Simulation summary

Q: What does r2SCAN+rVV10 give for ZrIn2F6 (space group P-3m1) (-1.2% biaxial strain in the (0001) plane)?
A: The energy difference ΔE with respect to the unstrained lattice is 0.782 meV per atom and the mean biaxial stress (tension positive) is -0.588 GPa.

Q: What does r2SCAN+rVV10 give for Ac2O3 (space group P-3m1) (at 12 GPa)?
A: The V/N is 16.5 Å³/atom.
Measurements on Ac2O3 (P-3m1) at ambient pressure find a volume of 18.16 Å³/atom (diffraction).

Q: What does rev-vdW-DF2 give for Al3IrTa2 (space group P63/mmc)?
A: The V/N is 15.3 Å³/atom.

Task: estimate the DFT (r2SCAN) result for Bi4AsPSe3S (space group Cm).
Answer: hole effective mass mh* harmonically averaged over directions 0.273 m0, Γ-point frequency of the computational cell's topmost phonon branch 349.8 1/cm and mixing energy relative to Bi4As2Se3S and Bi4P2Se3S in the Cm structure 3.811 meV per atom

Q: What does DFT (r2SCAN) give for Al5GaPAs5 (space group P3m1) (+2.4% biaxial strain in the (0001) plane)?
A: The frequency of the lowest Γ-point optical mode (negative values denote imaginary frequencies) is 45.55 1/cm, the average electronic part of the relative permittivity is 8.683 and the static refractive index n(0) averaged over directions is 2.947.

Q: What does DFT (r2SCAN) give for WTiC (space group P-3m1) (on the lattice of WMoC)?
A: The density of states within about 0.2 eV of the Fermi energy is 0.555 states/eV per atom, the direction-averaged Drude plasma frequency is 3.316 eV, the ħω_p,ab is 3.685 eV, the c-axis Drude plasma frequency is 2.413 eV, the orientationally averaged ρλ figure of merit is 13.77 10⁻¹⁶ Ω m² and the in-plane ρ0 × λ (⊥ c) is 11.43 10⁻¹⁶ Ω m².

Task: estimate the HSE06+D3(BJ) result for YSeF (space group P-6m2).
Answer: Γ-point frequency of the computational cell's topmost phonon branch 382.6 1/cm

Task: estimate the DFT (PBEsol) result for ordered BaGaTa0.5Nb0.5O5 (space group P-1).
Answer: hole effective mass mh* harmonically averaged over directions 2.802 m0, Γ-point frequency of the computational cell's topmost phonon branch 872.3 1/cm and mixing energy relative to BaGaTaO5 and BaGaNbO5 in the C2/c structure 0.088 meV per atom

Task: estimate the PET-OMAD-S (machine-learned potential) result for HfSn2GeO8 (space group Cmmm) (remark: without LO-TO splitting).
Answer: highest phonon wavenumber at q = 0 (without LO–TO splitting) 768 1/cm

Q: What does DFT (PBEsol) give for roquesite (InCuS2) (+3% biaxial strain in the (001) plane)?
A: The V/N is 21.1 Å³/atom.
When unstrained InCuS2 (I-42d) is measured, the volume is 21.04 Å³/atom (diffraction).

Task: estimate the hybrid DFT (HSE06) result for Bi2Ba2O2Te2S (space group C2/m).
Answer: formation enthalpy -1.52 eV atom⁻¹

Task: estimate the DFT (r2SCAN) result for AuCu4Sb (space group F-43m).
Answer: formation enthalpy 0.08 eV atom⁻¹

Task: estimate the GLLB-SC result for ordered Mg0.5Zn0.5SiAs2 (space group I-4).
Answer: computed minimum direct energy gap 1.993 eV

Task: estimate the DFT (r2SCAN) result for PtCuCaSi2 (space group I-4m2) (+1.2% biaxial strain in the (001) plane).
Answer: density of states within about 0.2 eV of the Fermi energy 0.412 states/eV per atom, energy difference ΔE with respect to the unstrained lattice 2.381 meV per atom and mean biaxial stress (tension positive) 1.913 GPa

Task: estimate the hybrid DFT (HSE06) result for LuSbO4 (space group C2/c).
Answer: formation enthalpy -2.39 eV atom⁻¹

Q: What does DFT (LDA) give for VBrCl (space group P3m1) (remark: not the ground state)?
A: The frequency of the lowest Γ-point optical mode (negative values denote imaginary frequencies) is 168.0 1/cm.

Task: estimate the DFT (LDA) result for RuNaF6 (space group R-3).
Answer: computed Eg 0.91 eV

Task: estimate the hybrid DFT (HSE06) result for AuZr2Y (space group P4mm).
Answer: density of states within about 0.2 eV of the Fermi energy 0.653 states/eV per atom and mean Fermi speed 3.548 10⁵ m/s

Task: estimate the DFT (PBEsol) result for InNiZnSc (space group F-43m).
Answer: density of states within about 0.2 eV of the Fermi energy 0.495 states/eV per atom, mean Fermi speed 4.438 10⁵ m/s, G_VRH 42.48 GPa, E_Hill 112.9 GPa, C11 136.4 GPa and C12 96.95 GPa

Task: estimate the r2SCAN+D3(BJ)-ATM result for Se4O9 (space group R-3) (-3% biaxial strain in the (0001) plane).
Answer: computed Eg 2.17 eV

Task: estimate the DFT (PBEsol) result for MgGa2PbN4 (space group Pmm2).
Answer: bulk elastic modulus 139 GPa

Q: What does SCAN give for ordered PbSe0.5Te0.5 (space group Pmm2)?
A: The formation enthalpy is -0.48 eV atom⁻¹.

Task: estimate the optB88-vdW result for Ir2RhSc (space group P4/mmm).
Answer: C13 182.9 GPa, C33 312.4 GPa, C44 149.6 GPa, Poisson's ratio from the Hill-averaged bulk and shear moduli 0.293, isotropic aggregate VP 5.086 km/s and polycrystalline transverse sound velocity 2.753 km/s

Task: estimate the hybrid DFT (HSE06) result for Ca2O2Cl3 (space group C2/m) (-2% uniaxial strain along [100]).
Answer: density of states within about 0.2 eV of the Fermi energy 0.305 states/eV per atom

Q: What does rev-vdW-DF2 give for 3R-MoSe2 (space group R3m) (-0.75% uniaxial strain along [11-20])?
A: The energy difference ΔE with respect to the unstrained lattice is 0.646 meV per atom and the stress along the uniaxial loading direction (positive for tension) is -1.258 GPa.

Q: What does optB88-vdW give for TiSrN2 (space group I-42d)?
A: The electron band mass is 1.39 m0.

Q: What does DFT (r2SCAN) give for InLuSe2 (space group R3m) (-1% biaxial strain in the (0001) plane)?
A: The energy difference ΔE with respect to the unstrained lattice is 1.486 meV per atom and the mean biaxial stress (tension positive) is -0.871 GPa.

Q: What does rev-vdW-DF2 give for BSe (space group Fm-3m)?
A: The formation enthalpy is 0.88 eV atom⁻¹.

Task: estimate the DFT (r2SCAN) result for AlTa3C2 (space group P63/mmc) (+0.5% uniaxial strain along [1-100]).
Answer: V/N 13.2 Å³/atom
When unstrained AlTa3C2 (P63/mmc) is measured, the volume is 13.32 Å³/atom (293 K, diffraction).

Task: estimate the DFT (LDA) result for B2 PdMn (space group Pm-3m) (remark: not the ground state).
Answer: density of states within about 0.2 eV of the Fermi energy 0.689 states/eV per atom, spin polarization near the Fermi level -60.04 % and highest spin moment of any atom 3.678 Bohr magnetons
Experimentally, PdMn (CuAuI type, P4/mmm) has an ordered moment of 4.4 μB (for Mn, 298 K, neutron diffraction).

Task: estimate the GLLB-SC result for Cd2HgZnSeS3 (space group Pmm2).
Answer: hole effective mass mh* harmonically averaged over directions 0.284 m0

Q: What does DFT (LDA) give for ZrGe2S5Te (space group Cm) (remark: doubtful)?
A: The electron band mass is 0.38 m0.